DFT results

Formula; Space group; Functional; Mean atomic volume [Å³/atom]; expt.
AuI (aurous iodide); P4/nmm; HSE06+D3; 27.6; AuI (P42/ncm): volume = 32.48 Å³/atom (diffraction)
Al3NiY; Pnma; r2SCAN; 17.4; -
ZnNiGe; F-43m; r2SCAN; 14.6; -
CsNaO; P4/nmm; r2SCAN; 21.4; -
Tl2Te3 (dithallium tritelluride); C2/c; r2SCAN+rVV10; 33.4; Tl2Te3 (Cc): volume = 32.91 Å³/atom (diffraction)
GaLa3; Pm-3m; r2SCAN; 30.0; -
Bi2GeTe4; R-3m; r2SCAN+rVV10; 32.5; volume = 29.61 Å³/atom (diffraction)
Mg3(PO4)2 (magnesium orthophosphate); R3; r2SCAN; 13.2; Mg3(PO4)2 (P21/c): volume = 12.24 Å³/atom (296 K, diffraction)
CuTmLi4O4; C2/m; r2SCAN; 9.8; -
InHgNb3Ti3; R3; r2SCAN; 18.1; -
yavapaiite-type BaGeP2O8; -; LDA; 12.5; volume = 12.95 Å³/atom (293 K, diffraction)
Sn2Cs2O3; R-3m; LDA; 24.1; Sn2Cs2O3 (Pnma): volume = 26.63 Å³/atom (diffraction)
ZnB2O4 (zinc metaborate); Ibam; r2SCAN+rVV10; 10.1; -
TlCsO2; R-3m; B3LYP; 19.0; -
CeIrPN; P4/nmm; r2SCAN; 16.4; -
Hg3Se2Br2; Pmc21; HSE06+D3; 30.4; Hg3Se2Br2 (C2/m): volume = 28.79 Å³/atom (diffraction)
P4S5; P21/m; r2SCAN+rVV10; 23.0; volume = 23.20 Å³/atom (diffraction)
RhTe3; Pnma; r2SCAN+D4; 27.9; -
BiSeI (bismuth selenide iodide); Pmmn; r2SCAN+rVV10; 35.9; BiSeI (Pnma): volume = 32.34 Å³/atom (293 K, diffraction)
Cs3SbBr6; Fm-3m; PBE; 48.4; -
Na2TeO3; P21/c; rev-vdW-DF2; 14.4; volume = 14.67 Å³/atom (diffraction)
Ru2LaGeP; I4mm; optB86b-vdW; 17.7; -
Y4P3Se; Pm-3m; r2SCAN; 23.1; -
Cu3Na3P2; R-3m; PBEsol; 18.1; -